First-principles data

[DFT (r2SCAN)] CaFe2P2 in I4/mmm (remark: doubtful: it includes the strain energy of another functional's geometry): formation energy = -0.73 eV atom⁻¹
[DFT-PBE] YMgBiSb in P4/nmm, neutral Sb vacancy, 32-atom cell: DOS near EF (about ±0.4 eV) = 0.508 states/eV per atom
[HSEsol] orthorhombic ordered Ta0.5Nb0.5Sb in Imm2, #44, (100)-oriented surface, 9.2 Å slab: calculated band gap Eg = 0.00 eV
[DFT-PBEsol] orthorhombic ordered AlAs0.5Sb0.5 in Pmn21, #31, Se_As, 1 in every 8 substituted: lattice constant a = 4.230 Å, unit-cell edge length b = 8.388 Å, c lattice constant = 5.860 Å, ⟨dNN⟩ (dopant site, 4-fold coordination) = 2.573 Å, atomic volume change ΔΩ/Ω0 = 0.203 %
[DFT-PBEsol] monoclinic Ti5MoN6 in C2/m, #12: calculated band gap Eg = 0.00 eV
[DFT (r2SCAN)] SnSi2 in P3m1, neutral Si vacancy (next to 1 Si and 3 Sn), 24-atom cell, Si-rich (remark: doubtful: it includes the strain energy of another functional's geometry): ΔEf = 1.96 eV
[DFT-PBE] tetragonal HfSnSi2O8 in I-4m2, #119, Ge_Sn, 1 in every 4 substituted: lattice constant a = 6.567 Å, c lattice constant = 6.084 Å, ⟨dNN⟩ (dopant site, 8-fold coordination) = 2.195 Å, atomic volume change ΔΩ/Ω0 = -1.130 %
[PBE0@PBE] β-gallia in C2/m, #12, (100)-oriented surface, 6.0 Å slab: electron affinity (EA) = 4.07 eV [experimental value: electron affinity = 4 eV (single crystal, (100) face, photoemission spectroscopy)]
[DFT-PBEsol] Sn3SeTe2 in P-3m1: lattice constant a = 4.365 Å, c lattice constant = 10.69 Å
[DFT-PBEsol] tetragonal SnPbSeTe in P4/nmm, #129, (100)-oriented surface, 6.6 Å slab: VBM depth below vacuum = 4.25 eV
[HSE06@PBE] w-boron nitride in P63mc, #186, (11-20)-oriented surface, 7.6 Å slab: electron affinity (EA) = 2.07 eV [experimental value: BN (cubic, F-43m): electron affinity = -0.3 eV]
[HSE06+D4] monoclinic ordered AlP0.5As0.5 in Cm, #8, (010)-oriented surface, 6.0 Å slab: electron affinity (EA) = 4.94 eV
[optB88-vdW] Si3Ge5 in Pmm2, neutral Ge vacancy (site 2 of 4), under +0.75% of biaxial strain in the (100) plane ({110} on the underlying cubic axes), 32-atom cell: calculated HOMO-LUMO energy gap ΔEHL = 0.000 eV
[PBE0@PBE] HfZrBr8 in P2, Te substituting for Br (site 2 of 4), 1 in 32 (remark: doubtful): calculated largest gap near EF = 1.870 eV
[SevenNet-0 (machine-learned potential)] HfTa3Nb2N6 in Cm: VRH shear modulus G = 102.1 GPa, Hill-averaged Young's modulus = 275.7 GPa, highest phonon frequency at q = 0 for the cell used in the calculation = 605.3 1/cm
[DFT (LDA)] orthorhombic CoNiGeSi in Pmc21, #26, (010)-oriented surface, 11.6 Å slab: calculated band gap Eg = 0.00 eV
[AM05] Mg2Sc in P63/mmc, (10-10) surface, 8.3 Å film: calculated band gap Eg = 0.00 eV
[DFT-PBE] MgCd2O3 in P-3m1, (10-10) surface, 5.6 Å film: electron affinity (EA) = 4.85 eV
[DFT-PBEsol] HfSSe, P_S in a sheet, doped with 8.33% phosphorus: work function φ = 5.64 eV
[DFT (LDA)] trigonal B3PAsSb in P3m1, #156, (11-20)-oriented surface, 6.8 Å slab: nearest-neighbor distance averaged over all atoms = 1.997 Å, film thickness (nucleus to nucleus) = 6.062 Å, shortest interatomic distance d_min = 1.887 Å
[DFT (LDA)] stishovite (silicon dioxide), Al_Si, 1 in every 8 substituted: lattice constant a = 4.185 Å, c lattice constant = 2.689 Å, ⟨dNN⟩ (dopant site, 6-fold coordination) = 1.845 Å, atomic volume change ΔΩ/Ω0 = 1.675 %
[revPBE] monoclinic ordered GaP0.4As0.6 in Cm, #8: harmonic average of the effective mass of holes over crystal directions = 0.147 m_0
[PBEsol+U] Ta3VW2N6 in Pmm2, O substituting for N (next to 4 Ta and 2 W), 16.7% O: DOS near EF (about ±0.4 eV) = 0.468 states/eV per atom
[DFT (r2SCAN)] MgZnO2 in P-6m2, (11-20) surface, 7.0 Å film: calculated minimum direct band gap = 2.844 eV [experimental value: MgZnO2 (alloy, P63mc): band gap = 4.5 eV (film)]
[DFT-PBEsol] orthorhombic WHfO4 in Pmmm, #47, (010)-oriented surface, 10.3 Å slab: calculated band gap Eg = 0.00 eV
[AM05] monoclinic Ru2CuAg in P2/m, #10: atomic volume = 13.6 A^3/atom
[LAK] hexagonal lithium antimonide in P63/mmc, #194, (11-20)-oriented surface, 11.4 Å slab (remark: doubtful: it includes the strain energy of another functional's geometry): surface formation energy = 0.55 J/m2
[DFT-PBEsol] Al5P2As3 in I-4m2, (100) surface, 7.9 Å film: nearest-neighbor distance averaged over all atoms = 2.383 Å, film thickness (nucleus to nucleus) = 6.736 Å, shortest interatomic distance d_min = 2.336 Å
[DFT-PBE] cubic LaAu in Pm-3m, #221, (110)-oriented surface, 15.8 Å slab: work function φ = 2.10 eV
[DFT (r2SCAN)] W2Mo3Si3 in C2/c, Bi substituting for Si (next to 4 Mo, 2 Si and 4 W), 1 in 12: lattice constant a = 10.93 Å, unit-cell edge length b = 9.722 Å, c lattice constant = 4.962 Å, ⟨dNN⟩ (dopant site, 10-fold coordination) = 2.716 Å, atomic volume change ΔΩ/Ω0 = 3.189 %
[rigid-ion Morse (force field)] orthorhombic Mg2ZnO3 in Immm, #71, (010)-oriented surface, 4.3 Å slab: surface formation energy = 1.06 J/m2
[GFN1-xTB (tight binding)] rhombohedral ordered Sn0.1Ge0.7Si0.2 in R3m, #160: DOS near EF (about ±0.4 eV) = 0.081 states/eV per atom